Simulation summary

At the rVV10 level, C18H8N4O2 (C2/m, no. 12) shows a volume of 9.6 Å³/atom. Experiment gives it a volume of 10.04 Å³/atom (296 K, diffraction).
At the DFT-PBEsol level, Ba2PdNiSb2 (P-6m2, no. 187) shows a net magnetic moment of 0.04 μB/atom.
At the PET-OMat-S (machine-learned potential) level, UAl2 (Fd-3m) (+2.4% uniaxial strain along [001]) shows an energy relative to the unstrained cell of 6.133 meV/atom and a uniaxial stress, positive in tension of 4.166 GPa.
According to hybrid DFT (HSE06), Ga4BAs3Sb2 (Cm) has a theoretical smallest direct gap of 1.118 eV.
According to DFT (r2SCAN), CuS (F-43m) has a volume of 17.2 Å³/atom. Experiment gives CuS (P63/mmc) a volume of 16.96 Å³/atom (295 K, diffraction).
According to DFT (r2SCAN), Y3InN2 (P63/mmc, no. 194) (pressurized to 4 GPa) has a lattice constant a of 3.465 Å, a lattice constant c of 21.12 Å, a density of 6.192 g/cm³, a mean distance to the nearest neighbour of 2.533 Å, a shortest distance from N to its first shell of neighbours of 2.368 Å and a longest distance from N to its first shell of neighbours of 2.466 Å.
At the DFT (r2SCAN) level, Ge9Sn (I-4, no. 82) ((001) biaxial strain, ε = -0.8%) shows a volume of 23.7 Å³/atom.
At the DFT-PBEsol level, Sc5PSe4 (I4/m, no. 87) (pressurized to 8 GPa) shows a density of states within about 0.2 eV of the Fermi level of 0.465 states/eV per atom.